Calculated properties

NbAs (niobium monoarsenide) (I41md), ε_[001] = +1.2%, uniaxial / PBEsol (remark: doubtful: the k-mesh, or the interpolation on it, may be too coarse; without LO-TO splitting) / highest zone-center phonon frequency: 271 cm-1; vs expt.: unstrained NbAs (body-centred tetragonal, non-centrosymmetric (C4v), I41md): highest zone-centre phonon 275 cm⁻¹ (single crystal, 300 K, Raman spectroscopy)
ZrGe2SiO8 (Cmmm) / LDA / energy relative to the Cmm2 order: -16.55 meV/atom
L12 HfRh3, 4 GPa / PET-MAD-S 1.6 (machine-learned potential) / volume: 14.7 Å³/atom; vs expt.: HfRh3 (Pm-3m) at ambient pressure: volume 14.96 Å³/atom (diffraction)
Fe2Mn (P-3m1), (10-10)-plane biaxial strain: -1.5% / PBE / density of states within about 0.2 eV of the Fermi level: 1.186 states/eV per atom / mean Fermi velocity: 2.856 10⁵ m/s / spin polarisation near the Fermi level: 49.02 % / largest spin moment on one atom: 2.079 μB / energy relative to the unstrained cell: 6.765 meV/atom / mean in-plane stress, positive in tension: -6.298 GPa
Ag2BrCl (Amm2) / PBEsol / formation energy: -0.37 eV/atom
BiGeSbTe4 (C2/m), (010)-plane biaxial strain: -0.5% / r2SCAN / lattice constant a: 26.59 Å / lattice constant b: 4.322 Å / lattice constant c: 7.488 Å / density: 7.089 g/cm³ / mean distance to the nearest neighbour: 2.997 Å / shortest distance from Ge to its first shell of neighbours: 2.934 Å
O4TiZr (Pmmn), in the unit cell of HfZrO4 / PBE / hole mass (harmonic mean over directions): 1.672 m_e
AlAsInP (Pmn21) / PET-OMat-S (machine-learned potential) / lowest optical phonon at the zone centre (negative if imaginary): 63.99 cm⁻¹
Li3AsO4 (Pmn21), +1% biaxial strain in the (001) plane / PET-OMAD-S (machine-learned potential) / volume: 10.7 Å³/atom
α-tungstia (P4/nmm), ε_[110] = +3%, uniaxial / PBEsol (remark: doubtful) / lowest optical phonon at the zone centre (negative if imaginary): -374.7 cm⁻¹
MoS2 (moly disulfide), free-standing 2D crystal / GFN1-xTB (tight binding) / lowest optical phonon at the zone centre (negative if imaginary): 242.0 cm⁻¹
MoNbS6W (Cm), (010)-plane biaxial strain: -1.5% / r²SCAN+D3(BJ) / volume: 17.7 Å³/atom
HfZrO4 (Pc) / PET-OMat-S (machine-learned potential) / volume: 11.9 Å³/atom
MgNSbSi (P3m1), ε_[0001] = -1%, uniaxial / PBEsol / lattice constant a: 3.758 Å / lattice constant c: 6.348 Å / density: 4.024 g/cm³ / mean distance to the nearest neighbour: 2.039 Å / shortest distance from N to its first shell of neighbours: 1.707 Å / longest distance from N to its first shell of neighbours: 1.707 Å
Al3NiRu2 (Pmmm), ε_[100] = +2.25%, uniaxial / LDA / density of states within about 0.4 eV of the Fermi level: 0.374 states/eV per atom
Ca4ZrO6 (R-3c) / SevenNet-l3i5 (machine-learned potential) / formation energy: -2.97 eV/atom
w-BN (P63mc) / SevenNet-l3i5 (machine-learned potential) / shear modulus (Hill average): 277.7 GPa / Young's modulus (Hill average): 669.7 GPa / elastic constant C11: 800.6 GPa / elastic constant C12: 250.5 GPa / elastic constant C13: 123.3 GPa / elastic constant C33: 824.7 GPa; vs expt.: BN (cubic, F-43m): shear modulus 409 GPa; BN (hexagonal, P63/mmc): Young's modulus 84 GPa (ceramic, hot-pressed, parallel direction)
Bi2Se4Sn (Cmme) / LDA / calculated band gap: 0.00 eV
PPb2S6Sc (Fm-3m), 2 GPa / LAK / density of states within about 0.2 eV of the Fermi level: 0.321 states/eV per atom
Nb3S7SeW (P3m1) / rev-vdW-DF2 (remark: doubtful) / density of states within about 0.4 eV of the Fermi level: 0.530 states/eV per atom
Ba3Nb2O12SrZr2 (I4mm), ε_[001] = +0.5%, uniaxial / PBEsol / density of states within about 0.4 eV of the Fermi level: 0.199 states/eV per atom / energy relative to the unstrained cell: 0.326 meV/atom / uniaxial stress, positive in tension: 1.462 GPa
NaLiW2O4 (C2/m), +1.5% uniaxial strain along [010] / PET-OMat-S (machine-learned potential) / volume: 11.0 Å³/atom
NiTiF6 (Fm-3m), on the lattice of NiZrF6 / r2SCAN / net magnetic moment: 0.25 μB/atom
AgC2ZnZr (I-4m2), 6 GPa / MACE-MPA-0 (machine-learned potential) / volume: 17.8 Å³/atom